La2C2IBr (Cm) by PBE+D3(BJ) => average DOS within approximately ±0.2 eV of the Fermi level 0.330 states/eV per atom
VNbSe4 (P2/m, #10) by PBE+D3(BJ) => average DOS within approximately ±0.2 eV of the Fermi level 0.544 states/eV per atom, spin polarization near EF 10.53 %, maximum atom-resolved spin moment 0.913 Bohr magnetons
Ni6MoSi6 (P6/mmm, #191), (10-11) surface, 11.0 Å film by LDA => average DOS within approximately ±0.2 eV of the Fermi level 0.632 states/eV per atom
PtSeTe (P3m1, #156) by PBE => average DOS within approximately ±0.2 eV of the Fermi level 0.322 states/eV per atom, mean carrier speed at the Fermi energy 5.047 10⁵ m/s
CoNiAs2 (P-3m1, #164), (11-20) surface, 7.2 Å film by vdW-DF-C09 => average DOS within approximately ±0.2 eV of the Fermi level 0.634 states/eV per atom
Na2Au (I4/mcm, #140) by LDA (remark: doubtful) => average DOS within approximately ±0.2 eV of the Fermi level 0.322 states/eV per atom
NbSeTe (P63mc) by PBE => average DOS within approximately ±0.2 eV of the Fermi level 0.994 states/eV per atom
PbBi (P21/m, #11), (010) surface, 17.9 Å film by PBEsol => average DOS within approximately ±0.2 eV of the Fermi level 0.501 states/eV per atom
Ag2CuIn (P3m1, #156), (11-20) surface, 8.9 Å film by PBE (remark: doubtful) => average DOS within approximately ±0.2 eV of the Fermi level 0.406 states/eV per atom
cobalt, (111) surface slab, about 8 Å thick, with Au for the outermost Co by PBEsol => average DOS within approximately ±0.2 eV of the Fermi level 0.399 states/eV per atom, spin polarization near EF -36.56 %, maximum atom-resolved spin moment 1.728 Bohr magnetons
TiAl4 (Immm, #71), (001) surface, 7.0 Å film by PBE => average DOS within approximately ±0.2 eV of the Fermi level 1.040 states/eV per atom
Ag2PdSn (Pmn21, #31), (100) surface, 9.4 Å film by PBEsol (remark: doubtful) => average DOS within approximately ±0.2 eV of the Fermi level 0.406 states/eV per atom
NiSi2 (Fm-3m), (111) surface, 15.6 Å film by r2SCAN => average DOS within approximately ±0.2 eV of the Fermi level 0.290 states/eV per atom
MoGeSi (I4mm, #107), (110) surface, 4.6 Å film by rev-vdW-DF2 => average DOS within approximately ±0.2 eV of the Fermi level 0.722 states/eV per atom
TiNbCN (P4/mmm, #123) by PBEsol => average DOS within approximately ±0.2 eV of the Fermi level 0.376 states/eV per atom, mean carrier speed at the Fermi energy 7.274 10⁵ m/s, Hill-averaged shear modulus GH 204.0 GPa, E_VRH 501.1 GPa, C11 567.5 GPa, C12 229.6 GPa; vs experiment: TiNbCN (alloy, Fm-3m): Young's modulus 460 GPa (sound velocity)
Ni2GeSi (Pmc21), (010) surface, 16.9 Å film by r2SCAN+rVV10 => average DOS within approximately ±0.2 eV of the Fermi level 0.407 states/eV per atom
L12 Fe3Ga (Pm-3m), (111) surface, 6.3 Å film by LDA => average DOS within approximately ±0.2 eV of the Fermi level 1.024 states/eV per atom, spin polarization near EF 14.50 %, maximum atom-resolved spin moment 1.902 Bohr magnetons
α-titanium monoxide, (010) surface, 6.1 Å film by r2SCAN => average DOS within approximately ±0.2 eV of the Fermi level 0.355 states/eV per atom
HfZrSe2Te2 (C2/m, #12) by r2SCAN+rVV10 => average DOS within approximately ±0.2 eV of the Fermi level 0.137 states/eV per atom
bcc gold, (111) surface, 17.8 Å film by PBE+D3 => average DOS within approximately ±0.2 eV of the Fermi level 0.298 states/eV per atom
Co2NiSi6 (I4/mmm, #139) by PBEsol => average DOS within approximately ±0.2 eV of the Fermi level 0.254 states/eV per atom
HfZrSi2, (100) surface slab, about 11 Å thick (on the ordered crystal's own axes), with Ti for the outermost Zr by PBEsol => average DOS within approximately ±0.2 eV of the Fermi level 0.574 states/eV per atom
IrNiSi2, (010) surface slab, about 12 Å thick (on the ordered crystal's own axes) by RPBE => average DOS within approximately ±0.2 eV of the Fermi level 0.354 states/eV per atom
CuAl3 (P-3m1, #164), (10-10) surface, 9.7 Å film by PBE => average DOS within approximately ±0.2 eV of the Fermi level 0.316 states/eV per atom